TiNb3 in Fm-3m was studied in r2SCAN, where its volume equals 17.8 Å³/atom. monoclinic Ag3Cd2In in P2/c, No. 13 was studied in r2SCAN, where its root-mean-square Fermi velocity equals 12.81 10⁵ m/s, its plasma frequency along a equals 7.47 eV, its plasma frequency along b equals 7.57 eV and its plasma frequency along c equals 7.75 eV. Within r2SCAN, tetragonal Cu3NiPd2O6 in I4122, No. 98 (temperature: 300) is found to have a share of the heat-carrying phonons' scattering that is by four-phonon collisions at 300 K by the Boltzmann equation in r2SCAN of 8.6 %, a free path beyond which half of the heat is carried at 300 K by the Boltzmann equation in r2SCAN of 164.1 nm and a rise in the lattice thermal conductivity in r2SCAN at 300 K with one isotope of each element of 4.9 %. Within r2SCAN, trigonal Mg2SiO4(11-22) in P-3m1, No. 164 is found to have a surface energy of 1.72 J/m2. hexagonal PrNiPbH2 in P63/mmc, No. 194 was studied in r2SCAN, harmonic, where its root-mean-square displacement of Ni along one axis at 298 K by r2SCAN equals 0.088 Å. Within r2SCAN, tetragonal KCu4S3 in P4/mmm, No. 123 (spin-orbit: if heavy) is found to have a phonon-limited resistivity at 300 K along the best direction in r2SCAN, with any correction for spin-orbit coupling of 56.77 μΩ cm, a ratio of the highest to the lowest resistivity by direction in r2SCAN, with any correction for spin-orbit coupling of 5.49, a phonon-limited resistivity at 77 K by Ziman's formula in r2SCAN, with any correction for spin-orbit coupling of 14.73 μΩ cm, a rise of the phonon-limited resistivity with temperature at 300 K in r2SCAN, with any correction for spin-orbit coupling of 0.354 % per K, a Drude lifetime of the electrons at 300 K in r2SCAN, with any correction for spin-orbit coupling of 13.0 fs and a plasma energy in r2SCAN of 2.19 eV. orthorhombic YAl2N3 in Cmc21, No. 36 was studied in r2SCAN, where its volume equals 12.4 Å³/atom. Within B3LYP, tetragonal CaAu2O4 in I41/a, No. 88 is found to have a calculated least direct gap of 3.57 eV, a calculated band gap with spin-orbit coupling of 3.41 eV, a density of 8.72 g/cm³ and an energy above competing phases of -166 meV/atom. orthorhombic As2Se5 in Ama2, No. 40 was studied in r2SCAN+rVV10, where its bulk modulus equals 13 GPa. Measurements on SnSb2Te4 (R-3m) find a bulk modulus of 31.6 GPa (300 K, high-pressure powder XRD). monoclinic SnSb2Te4 in P2/m, No. 10 was studied in r2SCAN+rVV10, where its bulk modulus equals 38 GPa. Within Meep, on r2SCAN, cubic IrPdIn2 in Fm-3m, No. 225 (gap: HSE06) is found to have a mask's difference in best focus between two pitches of 5.4 nm and a contrast of the mask's dense lines of 96.6 %. rhombohedral Tl4Ni3PdO14(11-20) in R-3m, No. 166 (spin-restricted) was studied in r2SCAN+U, where its ionization energy equals 5.29 eV. Within r2SCAN, rhombohedral CaPr2Ni2 in R-3m, No. 166 is found to have a shear modulus of 13 GPa and a Young's modulus of 35 GPa. Within r2SCAN+rVV10, tetragonal BeGeAs2(1 0 1) in I-42d, No. 122 is found to have a surface energy of 1.12 J/m2. monoclinic ordered Mg0.5Zn0.5SiN2(2 0 1) in P21, No. 4 was studied in r2SCAN, where its surface energy equals 2.23 J/m2. orthorhombic Ag3PbGe2Si2P6 in Fmm2, No. 42 was studied in r2SCAN, where its calculated band gap equals 0.61 eV. Within r2SCAN+U, tetragonal CsCu2AsO4 in I-42d, No. 122 is found to have an energy of formation of -1.26 eV/atom. Within r2SCAN, CaC in C2/c is found to have an energy above competing phases of 39 meV/atom and a states at Fermi level of 0.21 per eV per atom. Within r2SCAN+rVV10, the (010) surface of PdO2 in Pnnm is found to have a surface energy of 1.88 J/m2. orthorhombic HfTa2ReOsB2(1 0 4) in Amm2, No. 38 was studied in r2SCAN, where its surface energy equals 3.37 J/m2. Within r2SCAN, cubic Li2NiSn in F-43m, No. 216 is found to have an energy of formation of -0.32 eV/atom. Within r2SCAN+rVV10, Li3Pb2Lu3Te8 in R-3m is found to have a volume of 30.4 Å³/atom. trigonal Sr3Mg2CdZn3Sb6 in P31m, No. 157 was studied in Meep, on r2SCAN with the gap of HSE06, where its wire-grid transmittance at 365 nm equals 58 %. FeNb11O12 in I4/mmm was studied in r2SCAN+U, where its energy of formation equals -2.20 eV/atom.